Relaxed structures from a DFT study of Ga on Si's site in ZrSiO4 (I41/amd)

They can include metastable forms and reference structures, such as a clean host or a free molecule. Learned potentials proposed many of the starting structures, and made any amorphous part.

A periodic cell (GaO64Si15Zr16, charge -1), relaxed in r2SCAN with forces of up to 0.19 eV/Å left:
96
Lattice="6.6226 -6.6226 5.988 6.6226 6.6226 5.988 -6.6226 -6.6226 5.988" pbc="T T T"
O -1.222 -1.637 2.673
O 1.222 -1.635 2.674
Si 0 -1.649 3.738
Zr 3.293 1.654 3.782
O 3.311 -2.873 4.172
O 3.328 -0.441 4.171
O 0.001 -2.881 4.801
O -0.001 -0.454 4.835
Zr 0 -4.966 5.239
Si 3.313 -1.655 5.241
O -4.515 -4.969 5.646
O 4.515 -4.966 5.645
O -2.086 -4.967 5.679
O 2.087 -4.968 5.678
O 2.101 1.656 5.743
O 4.545 1.655 5.681
O 2.093 -1.657 6.308
O 4.529 -1.642 6.31
Si -3.318 -4.968 6.742
Si 3.319 -4.967 6.741
Zr -0.001 -1.657 6.723
Zr 6.624 -1.673 6.696
Zr 6.624 4.988 6.699
Si 3.336 1.655 6.768
O 6.621 -6.256 6.99
O 6.626 -3.675 6.989
O 0.001 -6.184 7.152
O 0.001 -3.751 7.152
O 6.622 0.436 7.171
O 6.623 2.876 7.173
O -3.329 -6.19 7.807
O 3.33 -6.19 7.806
O -3.334 -3.746 7.807
O 3.332 -3.746 7.807
O 3.346 0.432 7.833
O 3.346 2.877 7.833
Zr -3.32 -8.272 8.231
Zr 3.321 -8.271 8.236
Si 0.001 -4.967 8.231
Ga 6.623 -4.965 8.233
Zr 3.319 -1.665 8.232
Si 6.623 1.656 8.238
O -1.222 -8.244 8.635
O 1.223 -8.243 8.635
O -1.223 -1.692 8.634
O 1.224 -1.691 8.634
O 5.402 -1.676 8.661
O 7.845 -1.675 8.661
O -1.221 -4.967 9.295
O 1.223 -4.967 9.295
O 5.405 1.654 9.316
O 7.84 1.654 9.316
O 5.334 -4.967 9.477
O 7.913 -4.973 9.478
Si 0.001 -8.253 9.701
Si 0 -1.681 9.699
Si 6.623 -1.662 9.726
Zr 3.313 1.656 9.745
Zr 9.932 1.656 9.743
Zr 3.333 -4.968 9.771
O 3.311 -9.498 10.16
O 3.297 -7.062 10.159
O 3.297 -2.871 10.158
O 9.947 -2.872 10.158
O 3.314 -0.438 10.159
O 9.933 -0.438 10.16
O 0 -9.489 10.725
O 0 -0.446 10.724
O 0 -7.045 10.787
O 0 -2.888 10.786
O 6.625 -2.861 10.82
O 6.623 -0.432 10.791
Zr 0.001 -11.592 11.215
Si 3.311 -8.278 11.228
Zr 0.001 -4.965 11.227
Zr 6.621 -4.971 11.242
Si 3.311 -1.657 11.228
Si 9.935 -1.657 11.228
O 2.078 -4.967 11.669
O 4.522 -4.967 11.731
O 2.095 -8.264 12.297
O 4.53 -8.281 12.296
O 2.096 -1.67 12.296
O 4.531 -1.656 12.295
O 8.716 -1.656 12.297
O 11.15 -1.671 12.297
Zr 6.622 -1.655 12.712
Si 3.286 -4.967 12.756
O 6.623 -6.197 13.166
O 6.624 -3.737 13.165
O 3.276 -6.19 13.821
O 3.276 -3.745 13.822
Zr 3.305 -8.286 14.22
Si 6.623 -4.967 14.222
O 5.393 -4.967 15.279
O 7.853 -4.967 15.279

A periodic cell (GaO64Si15Zr16, charge +1), relaxed in r2SCAN with forces of up to 0.23 eV/Å left:
96
Lattice="6.6226 -6.6226 5.988 6.6226 6.6226 5.988 -6.6226 -6.6226 5.988" pbc="T T T"
O -1.253 -1.776 2.728
O 1.185 -1.599 2.679
Si -0.019 -1.664 3.777
Zr 3.425 1.638 3.826
O 3.291 -2.878 4.14
O 3.319 -0.448 4.186
O 0.031 -2.889 4.838
O -0.014 -0.461 4.869
Zr 0.007 -4.963 5.238
Si 3.294 -1.675 5.24
O 4.511 -4.988 5.601
O 2.083 -4.942 5.641
O -2.137 -4.958 5.672
O 4.608 1.658 5.706
O -4.643 -5.06 5.797
O 2.166 1.63 5.785
O 2.089 -1.68 6.339
O 4.524 -1.648 6.29
Si 3.312 -4.986 6.699
Zr 6.605 -1.553 6.656
Si -3.336 -4.993 6.766
Zr -0.003 -1.655 6.773
Si 3.405 1.64 6.801
Zr 6.57 4.952 6.82
O 6.548 -3.6 6.892
O 0.004 -6.166 7.136
O 0.012 -3.732 7.168
O 6.659 0.489 7.155
O 6.643 2.908 7.173
O 6.081 -6.122 7.641
O -3.279 -6.195 7.849
O 3.214 -6.218 7.754
O -3.404 -3.762 7.828
O 3.371 -3.781 7.796
O 3.395 0.422 7.863
O 3.377 2.861 7.86
Zr -3.32 -8.283 8.222
Zr 3.286 -8.305 8.234
Si 0.032 -4.957 8.22
Ga 7.071 -4.581 8.198
Zr 3.31 -1.666 8.238
Si 6.634 1.683 8.245
O -1.233 -8.193 8.601
O 1.207 -8.208 8.601
O 7.829 -1.748 8.638
O 5.395 -1.621 8.621
O -1.217 -1.588 8.699
O 1.214 -1.593 8.715
O 5.474 -5.475 8.893
O 1.259 -4.951 9.288
O -1.163 -4.933 9.309
O 5.423 1.659 9.326
O 7.858 1.666 9.297
Zr 3.311 -5.019 9.649
O 8.002 -5.014 9.571
Si -0.013 -8.179 9.661
Si 6.599 -1.681 9.701
Zr 9.932 1.651 9.689
Si -0.008 -1.57 9.796
Zr 3.329 1.633 9.756
O 3.319 -7.087 10.13
O 3.312 -2.902 10.134
O 9.894 -0.441 10.144
O 3.233 -9.533 10.192
O 9.995 -2.881 10.158
O 3.285 -0.45 10.176
O -0.02 -9.422 10.672
O 6.534 -2.966 10.698
O 0.003 -6.983 10.761
O -0.005 -2.821 10.837
O 6.634 -0.473 10.789
O -0.032 -0.371 10.932
Zr -0.054 -11.448 11.129
Si 3.302 -8.291 11.23
Zr 0.07 -4.901 11.224
Si 3.278 -1.687 11.227
Si 9.926 -1.664 11.223
Zr 6.754 -5.019 11.304
O 4.597 -4.994 11.526
O 2.147 -4.971 11.616
O 4.526 -8.321 12.307
O 2.083 -8.225 12.295
O 2.06 -1.654 12.317
O 4.513 -1.677 12.278
O 8.686 -1.727 12.264
O 11.129 -1.647 12.325
Si 3.396 -4.974 12.658
Zr 6.6 -1.643 12.687
O 6.654 -3.731 13.133
O 6.659 -6.175 13.172
O 3.37 -3.754 13.74
O 3.375 -6.185 13.753
Zr 3.315 -8.275 14.219
Si 6.656 -4.937 14.214
O 5.416 -4.931 15.257
O 7.859 -4.941 15.303

A periodic cell (GaO64Si15Zr16, charge +1), relaxed in r2SCAN with forces of up to 0.50 eV/Å left:
96
Lattice="6.6226 -6.6226 5.988 6.6226 6.6226 5.988 -6.6226 -6.6226 5.988" pbc="T T T"
O -1.204 -1.568 2.642
O 1.218 -1.592 2.647
Si 0.005 -1.632 3.723
Zr 3.319 1.677 3.768
O 3.365 -2.851 4.192
O 3.323 -0.416 4.16
O -0.006 -2.847 4.795
O 0.011 -0.389 4.757
Zr -0.002 -4.953 5.256
Si 3.337 -1.617 5.251
O -4.543 -4.973 5.623
O 4.538 -5.012 5.613
O -2.099 -4.969 5.673
O 2.097 -4.96 5.673
O 2.109 1.667 5.721
O 4.558 1.671 5.677
O 6.522 -3.279 6.022
O 2.095 -1.634 6.294
O 4.542 -1.543 6.343
Si -3.34 -4.959 6.724
Si 3.343 -4.962 6.721
Zr -0.003 -1.655 6.683
Zr 6.628 4.947 6.663
Si 3.341 1.671 6.759
O 6.631 -6.203 6.887
Zr 6.626 -1.383 6.904
O -0.003 -3.751 7.142
O 0 -6.191 7.154
O 6.635 0.582 7.19
O 6.615 2.954 7.174
O -3.366 -6.172 7.806
O 3.359 -6.169 7.809
O -3.338 -3.728 7.783
O 3.361 -3.727 7.775
O 3.373 0.451 7.83
O 3.346 2.896 7.828
Zr -3.316 -8.257 8.233
Zr 3.335 -8.258 8.229
Si 0 -4.969 8.217
Zr 3.294 -1.646 8.223
Si 6.626 1.787 8.279
Ga 6.633 -5.371 8.382
O -1.219 -1.716 8.599
O 1.223 -1.724 8.598
O -1.215 -8.272 8.692
O 1.229 -8.239 8.655
O 5.428 -1.679 8.672
O 7.827 -1.681 8.676
O -1.212 -4.99 9.293
O 1.215 -4.984 9.292
O 5.407 1.714 9.331
O 7.843 1.732 9.334
O 5.338 -4.853 9.436
O 7.913 -4.832 9.439
Si 0.002 -1.766 9.646
Si 0.022 -8.216 9.711
Zr 3.325 1.671 9.738
Zr 9.923 1.669 9.737
Zr 3.31 -4.945 9.76
Si 6.627 -1.66 9.777
O 3.303 -2.857 10.149
O 9.96 -2.858 10.147
O 3.329 -0.431 10.146
O 9.924 -0.431 10.138
O 3.298 -9.473 10.16
O 3.281 -7.038 10.153
O 0.301 -9.664 10.581
O 0.003 -0.555 10.7
O -0.003 -2.938 10.759
O 6.628 -0.409 10.795
O -0.012 -7.116 10.87
O 6.617 -2.838 10.868
Zr 0.012 -11.804 11.039
Si 3.284 -8.25 11.232
Zr -0.001 -4.949 11.204
Si 3.321 -1.643 11.225
Si 9.935 -1.642 11.22
Zr 6.623 -4.922 11.259
O 2.065 -4.943 11.668
O 4.515 -4.949 11.709
O 2.066 -8.217 12.319
O 4.52 -8.249 12.282
O 2.09 -1.658 12.279
O 4.533 -1.636 12.313
O 8.721 -1.638 12.302
O 11.162 -1.648 12.279
Si 3.284 -4.949 12.749
Zr 6.627 -1.642 12.728
O 6.606 -6.207 13.097
O 6.637 -3.737 13.174
O 3.255 -6.174 13.816
O 3.284 -3.726 13.821
Zr 3.33 -8.274 14.208
Si 6.629 -5.006 14.169
O 7.865 -5.096 15.21
O 5.404 -5.021 15.235

A periodic cell (GaO168Si41Zr42, charge -1), relaxed in r2SCAN:
252
Lattice="-13.2452 0 5.988 -6.6226 -13.2452 0 3.3113 3.3113 14.9701" pbc="T T T"
O -4.523 -8.259 0.314
Si -3.31 -4.967 0.749
O -6.625 -12.881 0.998
O -6.623 -10.299 0.997
O -9.919 -12.812 1.823
O -3.31 -6.187 1.821
O -3.312 -3.746 1.82
Ga -6.627 -11.59 2.246
Si -6.621 -4.967 2.242
Zr -3.299 -1.646 2.246
O -7.843 -8.293 2.669
O -5.401 -8.292 2.669
O -5.398 -1.655 2.67
O -1.221 -1.641 2.669
O -12.035 -11.59 3.325
O -7.84 -4.965 3.317
O -5.402 -4.964 3.316
O -7.916 -11.589 3.496
Si -6.622 -8.283 3.738
Zr -9.932 -4.97 3.741
Zr -3.311 -4.966 3.738
Si -6.616 -1.655 3.743
Zr -9.919 -11.59 3.789
O -9.952 -9.49 4.179
O -9.929 -7.055 4.173
O -3.315 -7.052 4.171
O -9.924 -2.879 4.161
O -3.307 -2.881 4.171
O -3.33 -0.444 4.177
O -13.245 -9.499 4.817
O -6.622 -9.48 4.837
O -13.242 -7.061 4.815
O -6.623 -7.053 4.804
O -6.618 -2.876 4.813
O -0.001 -0.454 4.837
O -6.621 -0.438 4.818
Zr -13.249 -11.59 5.24
Si -9.937 -8.273 5.246
Zr -13.244 -4.971 5.246
Zr -6.623 -4.969 5.235
Si -9.928 -1.66 5.234
Si -3.315 -1.662 5.244
Zr -6.625 -11.589 5.258
O -17.76 -11.59 5.643
O -15.333 -11.589 5.675
O -11.173 -11.588 5.69
O -8.728 -11.588 5.744
O -11.151 -4.967 5.664
O -8.713 -4.964 5.665
O -4.532 -4.965 5.663
O -2.09 -4.966 5.663
O -15.332 -8.282 6.308
O -11.156 -8.271 6.321
O -8.72 -8.275 6.322
O -4.526 -8.276 6.319
O -11.145 -1.674 6.302
O -8.71 -1.653 6.308
O -4.533 -1.663 6.319
O -2.097 -1.657 6.319
Si -16.563 -11.589 6.741
Zr -13.247 -8.282 6.74
Zr -6.624 -8.283 6.732
Si -9.933 -4.963 6.738
Si -3.311 -4.966 6.732
Zr -6.625 -1.655 6.739
Zr -13.245 -1.638 6.693
Si -9.961 -11.587 6.771
O -13.247 -10.37 7.168
O -6.627 -10.361 7.18
O -13.246 -6.194 7.165
O -6.628 -6.188 7.155
O -13.245 -3.757 7.157
O -6.628 -3.747 7.158
O -6.625 0.434 7.168
O -0.004 0.428 7.18
O -16.573 -10.368 7.811
O -9.966 -10.366 7.841
O -9.935 -6.183 7.811
O -3.31 -6.185 7.804
O -9.933 -3.744 7.81
O -3.313 -3.746 7.805
O -9.95 0.435 7.81
O -3.344 0.436 7.839
Si -13.25 -11.591 8.24
Zr -16.567 -8.287 8.233
Zr -9.935 -8.275 8.242
Zr -3.311 -8.278 8.238
Si -13.245 -4.968 8.231
Si -6.627 -4.969 8.227
Zr -3.313 -1.652 8.239
Zr -9.944 -1.644 8.233
Si -0.003 1.656 8.237
O -14.468 -8.277 8.659
O -12.027 -8.276 8.665
O -7.845 -8.275 8.662
O -5.403 -8.275 8.66
O -7.846 -1.657 8.657
O -5.407 -1.657 8.662
O -1.221 -1.658 8.659
O -12.024 -1.64 8.657
O -14.462 -11.59 9.314
O -12.029 -11.589 9.314
O -14.464 -4.97 9.305
O -12.026 -4.971 9.305
O -7.845 -4.968 9.302
O -5.406 -4.969 9.294
O -1.223 1.655 9.312
O 1.22 1.656 9.303
O -18.58 -11.59 9.481
Si -13.25 -8.277 9.732
Si -6.623 -8.278 9.731
Zr -9.936 -4.963 9.729
Zr -3.311 -4.962 9.714
Si -13.245 -1.65 9.726
Si -6.628 -1.655 9.73
Si 0 -1.656 9.728
Zr -3.316 1.659 9.747
Zr -16.579 -11.589 9.774
O -3.311 -7.055 10.149
O -3.312 -2.868 10.147
O -16.54 -9.489 10.165
O -9.932 -9.493 10.168
O -9.933 -7.055 10.16
O -9.938 -2.88 10.16
O -9.916 -0.444 10.165
O -3.311 -0.433 10.164
O -13.247 -9.495 10.808
O -6.625 -9.499 10.801
O -13.249 -7.057 10.804
O -6.625 -7.057 10.8
O -13.245 -2.881 10.792
O -6.63 -2.876 10.8
O -6.625 -0.438 10.806
O -0.001 -0.438 10.8
Si -16.554 -8.271 11.232
Si -9.932 -8.272 11.235
Si -3.312 -8.275 11.224
Zr -13.245 -4.964 11.224
Zr -6.623 -4.968 11.22
Si -9.931 -1.661 11.232
Si -3.311 -1.656 11.229
Zr -6.625 1.656 11.224
Zr 0.001 1.655 11.222
O -4.532 -4.935 11.621
O -2.089 -4.934 11.621
O 2.091 1.621 11.628
O -17.766 -11.591 11.729
O -15.32 -11.591 11.675
O -11.154 -4.968 11.653
O -8.716 -4.967 11.651
O -4.532 1.657 11.658
O -2.091 1.656 11.658
O -15.334 -8.27 12.306
O -11.153 -8.273 12.304
O -8.712 -8.273 12.306
O -4.54 -8.274 12.281
O -11.148 -1.658 12.308
O -8.712 -1.663 12.306
O -4.532 -1.656 12.298
O -2.089 -1.657 12.298
Zr -13.244 -8.277 12.727
Zr -6.617 -8.278 12.73
Si -9.934 -4.969 12.724
Si -3.311 -4.941 12.69
Zr -13.245 -1.65 12.719
Zr -6.621 -1.657 12.725
Zr 0.002 -1.657 12.721
Si -3.311 1.656 12.729
Si -9.909 1.654 12.755
O -6.623 -10.375 13.142
O -13.239 -6.186 13.147
O -6.624 -6.182 13.141
O -13.241 -3.745 13.144
O -6.628 -3.747 13.142
O -0.005 0.433 13.143
O -13.236 -10.368 13.153
O -6.614 0.434 13.152
O -3.312 -6.174 13.718
O -16.524 -10.369 13.822
O -9.933 -10.368 13.799
O -9.933 -6.189 13.797
O -9.932 -3.751 13.797
O -3.31 -3.73 13.773
O -9.901 0.432 13.823
O -3.31 0.436 13.799
Zr -9.931 -8.278 14.227
Zr -3.312 -8.278 14.203
Si -13.24 -4.965 14.216
Si -6.627 -4.965 14.217
Zr -9.932 -1.661 14.228
Zr -3.309 -1.657 14.227
Si -6.613 1.655 14.221
Si -0.003 1.652 14.217
O -14.463 -8.275 14.648
O -12.025 -8.277 14.648
O -5.421 -8.278 14.625
O -12.023 -1.659 14.647
O -7.839 -1.665 14.648
O -5.402 -1.658 14.645
O -1.217 -1.653 14.645
O -7.848 -8.278 14.658
O -14.462 -4.965 15.282
O -12.022 -4.965 15.291
O -7.846 -4.973 15.29
O -5.41 -4.95 15.285
O 1.213 1.637 15.285
O -7.83 1.654 15.294
O -5.394 1.654 15.294
O -1.222 1.66 15.29
Si -13.244 -8.278 15.72
Si -6.618 -8.279 15.724
Zr -9.93 -4.972 15.72
Zr -3.311 -4.986 15.673
Si -6.619 -1.663 15.72
Zr -9.928 1.65 15.719
Zr -3.305 1.657 15.723
O -16.557 -9.498 16.145
O -9.938 -9.497 16.147
O -9.938 -7.06 16.147
O -9.932 -2.884 16.144
O -3.31 -2.867 16.138
O -9.932 -0.449 16.144
O -3.31 -0.429 16.146
O -13.243 -9.5 16.788
O -13.243 -7.056 16.788
O -6.608 -7.058 16.793
O -13.242 -2.876 16.787
O -6.62 -2.88 16.794
O -6.616 -0.441 16.788
Si -9.936 -8.279 17.223
Zr -13.243 -4.967 17.209
Zr -6.611 -4.979 17.217
Si -9.932 -1.665 17.217
Zr -6.617 1.653 17.21
O -11.15 -4.969 17.64
O -8.711 -4.969 17.64
O -8.709 1.621 17.615
O -4.525 1.656 17.641
O -15.329 -8.274 18.269
O -11.163 -8.278 18.289
O -11.153 -1.666 18.287
O -8.711 -1.666 18.287
Zr -13.251 -8.279 18.718
Si -9.929 -4.97 18.713
Si -9.932 1.628 18.684
O -13.244 -6.181 19.129
O -13.237 -3.746 19.13
O -6.62 2.869 19.129
O -9.933 2.863 19.708
O -9.932 0.416 19.764
Si -13.239 -4.964 20.205
O -12.026 -1.66 20.633

A periodic cell (GaO64Si15Zr16, charge -1), relaxed in HSE06:
96
Lattice="6.6226 -6.6226 5.988 6.6226 6.6226 5.988 -6.6226 -6.6226 5.988" pbc="T T T"
O -1.217 -1.635 2.668
O 1.218 -1.634 2.668
Si 0 -1.65 3.738
Zr 3.291 1.655 3.784
O 3.31 -2.87 4.166
O 3.325 -0.444 4.167
O 0.001 -2.877 4.806
O -0.001 -0.457 4.838
Zr 0 -4.967 5.24
Si 3.312 -1.656 5.24
O -4.511 -4.969 5.642
O 4.511 -4.967 5.641
O -2.09 -4.967 5.674
O 2.091 -4.968 5.673
O 2.108 1.655 5.741
O 4.54 1.655 5.679
O 2.097 -1.657 6.313
O 4.524 -1.644 6.313
Si -3.317 -4.968 6.741
Si 3.317 -4.967 6.741
Zr 0 -1.661 6.724
Zr 6.623 -1.677 6.694
Zr 6.623 4.987 6.695
Si 3.339 1.655 6.771
O 6.622 -6.254 6.982
O 6.624 -3.68 6.982
O 0 -6.179 7.148
O 0.001 -3.755 7.148
O 6.623 0.438 7.165
O 6.623 2.873 7.165
O -3.332 -6.185 7.811
O 3.333 -6.185 7.811
O -3.334 -3.75 7.812
O 3.333 -3.75 7.812
O 3.345 0.434 7.839
O 3.345 2.876 7.839
Zr -3.32 -8.269 8.233
Zr 3.321 -8.269 8.235
Si 0 -4.967 8.233
Ga 6.623 -4.967 8.234
Zr 3.321 -1.665 8.234
Si 6.623 1.656 8.234
O -1.22 -8.246 8.628
O 1.221 -8.246 8.628
O -1.22 -1.69 8.629
O 1.221 -1.689 8.628
O 5.405 -1.678 8.656
O 7.841 -1.677 8.656
O -1.217 -4.967 9.303
O 1.218 -4.967 9.302
O 5.411 1.655 9.319
O 7.835 1.655 9.32
O 5.336 -4.967 9.486
O 7.91 -4.97 9.486
Si 0 -8.252 9.696
Si 0 -1.683 9.697
Si 6.623 -1.662 9.726
Zr 3.316 1.655 9.744
Zr 9.93 1.655 9.743
Zr 3.332 -4.968 9.774
O 3.313 -9.493 10.154
O 3.3 -7.066 10.155
O 3.299 -2.869 10.155
O 9.946 -2.868 10.155
O 3.313 -0.442 10.154
O 9.934 -0.442 10.154
O 0 -9.483 10.727
O 0 -0.452 10.727
O 0 -7.05 10.789
O 0 -2.885 10.789
O 6.624 -2.857 10.826
O 6.623 -0.435 10.795
Zr 0.001 -11.59 11.21
Si 3.311 -8.278 11.228
Zr 0.001 -4.968 11.228
Zr 6.623 -4.968 11.246
Si 3.311 -1.657 11.228
Si 9.935 -1.657 11.228
O 2.083 -4.968 11.667
O 4.516 -4.968 11.729
O 2.099 -8.266 12.301
O 4.526 -8.28 12.301
O 2.099 -1.668 12.301
O 4.526 -1.656 12.301
O 8.72 -1.655 12.302
O 11.147 -1.669 12.301
Zr 6.623 -1.652 12.712
Si 3.285 -4.968 12.76
O 6.623 -6.194 13.161
O 6.623 -3.741 13.161
O 3.278 -6.188 13.827
O 3.278 -3.746 13.827
Zr 3.302 -8.288 14.221
Si 6.623 -4.967 14.222
O 5.396 -4.967 15.283
O 7.85 -4.967 15.283

A periodic cell (GaO64Si15Zr16, net moment 1 μB), relaxed in HSE06:
96
Lattice="6.6226 -6.6226 5.988 6.6226 6.6226 5.988 -6.6226 -6.6226 5.988" pbc="T T T"
O -1.208 -1.64 2.649
O 1.209 -1.64 2.649
Si 0 -1.646 3.737
Zr 3.304 1.652 3.786
O 3.326 -2.883 4.171
O 3.317 -0.453 4.164
O 0.001 -2.877 4.799
O 0 -0.454 4.835
Zr 0 -4.96 5.246
Si 3.312 -1.662 5.241
O -4.557 -5.021 5.681
O -2.112 -4.961 5.664
O 2.114 -4.962 5.664
O 4.559 -5.021 5.681
O 4.549 1.65 5.677
O 2.112 1.652 5.737
O 2.098 -1.664 6.318
O 4.528 -1.641 6.309
Si -3.325 -4.975 6.747
Si 3.327 -4.975 6.747
Zr 0 -1.658 6.729
Zr 6.624 -1.646 6.686
Zr 6.624 4.846 6.7
Si 3.343 1.652 6.768
O 6.624 -3.666 6.931
O 0.001 -6.17 7.135
O 6.623 -6.232 7.074
O 0.001 -3.748 7.145
O 6.623 0.427 7.163
O 6.623 2.842 7.165
O -3.331 -6.19 7.818
O 3.332 -6.19 7.819
O -3.343 -3.753 7.811
O 3.344 -3.754 7.811
O 3.347 0.436 7.841
O 3.359 2.874 7.836
Zr -3.311 -8.272 8.236
Zr 3.312 -8.272 8.236
Si 0.001 -4.963 8.225
Zr 3.316 -1.668 8.234
Si 6.623 1.625 8.246
Ga 6.623 -4.778 8.293
O -1.219 -8.232 8.613
O 1.221 -8.232 8.613
O -1.217 -1.667 8.643
O 1.218 -1.667 8.643
O 5.408 -1.686 8.65
O 7.839 -1.685 8.651
O -1.214 -4.969 9.298
O 1.215 -4.969 9.298
O 5.411 1.647 9.322
O 7.836 1.647 9.322
O 5.33 -4.96 9.487
O 7.917 -4.96 9.486
Si 0.001 -8.234 9.674
Si 0.001 -1.655 9.715
Si 6.623 -1.655 9.724
Zr 3.324 1.646 9.738
Zr 9.922 1.646 9.737
Zr 3.32 -4.971 9.775
O 3.297 -9.505 10.159
O 3.308 -7.075 10.152
O 3.284 -2.87 10.157
O 9.963 -2.87 10.157
O 3.314 -0.441 10.152
O 9.933 -0.441 10.152
O 0 -9.47 10.697
O 0 -7.047 10.781
O 0 -2.887 10.791
O 6.623 -2.856 10.817
O 0 -0.446 10.784
O 6.623 -0.431 10.793
Zr 0.001 -11.528 11.14
Si 3.312 -8.285 11.229
Zr 0.001 -4.987 11.203
Si 3.303 -1.655 11.226
Si 9.944 -1.655 11.226
Zr 6.623 -4.972 11.258
O 2.075 -4.973 11.665
O 4.512 -4.97 11.726
O 2.095 -8.264 12.297
O 4.526 -8.287 12.306
O 4.515 -1.66 12.301
O 8.732 -1.66 12.301
O 2.08 -1.648 12.298
O 11.166 -1.648 12.299
Zr 6.623 -1.644 12.696
Si 3.281 -4.97 12.756
O 6.624 -3.732 13.15
O 6.623 -6.188 13.154
O 3.276 -6.187 13.829
O 3.264 -3.748 13.824
Zr 3.307 -8.291 14.221
Si 6.623 -4.958 14.204
O 5.4 -4.954 15.275
O 7.846 -4.954 15.275

A periodic cell (GaO64Si15Zr16, charge +1), relaxed in HSE06 with forces of up to 0.13 eV/Å left:
96
Lattice="6.6226 -6.6226 5.988 6.6226 6.6226 5.988 -6.6226 -6.6226 5.988" pbc="T T T"
O -1.247 -1.779 2.72
O 1.18 -1.606 2.67
Si -0.017 -1.66 3.776
Zr 3.411 1.642 3.824
O 3.292 -2.873 4.133
O 3.316 -0.449 4.182
O 0.028 -2.884 4.841
O -0.007 -0.46 4.875
Zr 0.007 -4.96 5.238
Si 3.295 -1.673 5.239
O 4.511 -4.979 5.597
O 2.087 -4.944 5.637
O -2.142 -4.96 5.664
O 4.6 1.657 5.7
O -4.638 -5.053 5.785
O 2.17 1.634 5.787
O 2.095 -1.678 6.345
O 4.522 -1.65 6.293
Si 3.314 -4.985 6.7
Zr 6.61 -1.561 6.655
Si -3.338 -4.989 6.762
Zr -0.001 -1.66 6.775
Si 3.408 1.641 6.805
Zr 6.572 4.927 6.818
O 6.587 -3.595 6.883
O -0.002 -6.16 7.13
O 0.006 -3.734 7.163
O 6.659 0.482 7.15
O 6.644 2.893 7.17
O 6.078 -6.122 7.653
O -3.289 -6.191 7.848
O 3.206 -6.212 7.76
O -3.39 -3.761 7.829
O 3.364 -3.787 7.804
O 3.39 0.425 7.87
O 3.377 2.858 7.867
Zr -3.322 -8.28 8.219
Zr 3.288 -8.302 8.234
Si 0.019 -4.956 8.219
Ga 7.038 -4.587 8.212
Zr 3.311 -1.668 8.243
Si 6.636 1.67 8.247
O -1.229 -8.201 8.592
O 1.205 -8.211 8.593
O 7.83 -1.736 8.637
O 5.4 -1.632 8.62
O -1.209 -1.592 8.697
O 1.21 -1.6 8.712
O 5.464 -5.481 8.878
O -1.169 -4.933 9.315
O 1.243 -4.95 9.292
O 5.429 1.653 9.332
O 7.857 1.661 9.302
O 7.999 -4.98 9.579
Si -0.012 -8.18 9.655
Zr 3.284 -5.019 9.65
Si 6.604 -1.681 9.705
Zr 9.93 1.655 9.686
Si -0.006 -1.571 9.8
Zr 3.332 1.634 9.759
O 3.316 -7.09 10.124
O 3.31 -2.898 10.13
O 9.903 -0.44 10.139
O 3.243 -9.525 10.184
O 9.993 -2.875 10.156
O 3.289 -0.455 10.171
O -0.017 -9.419 10.671
O 6.543 -2.961 10.707
O 0.002 -6.991 10.764
O -0.005 -2.824 10.842
O 6.633 -0.477 10.797
O -0.029 -0.377 10.942
Zr -0.046 -11.446 11.123
Si 3.307 -8.289 11.23
Zr 0.057 -4.916 11.226
Si 3.279 -1.687 11.226
Si 9.928 -1.659 11.222
Zr 6.759 -5.013 11.315
O 4.591 -4.994 11.516
O 2.144 -4.973 11.611
O 4.527 -8.313 12.312
O 2.091 -8.226 12.297
O 2.066 -1.658 12.321
O 4.51 -1.674 12.283
O 8.695 -1.718 12.27
O 11.127 -1.65 12.33
Si 3.395 -4.973 12.655
Zr 6.602 -1.64 12.685
O 6.658 -3.734 13.13
O 6.665 -6.17 13.168
O 3.366 -3.758 13.741
O 3.374 -6.179 13.756
Zr 3.317 -8.275 14.219
Si 6.657 -4.936 14.215
O 5.422 -4.926 15.264
O 7.857 -4.937 15.306
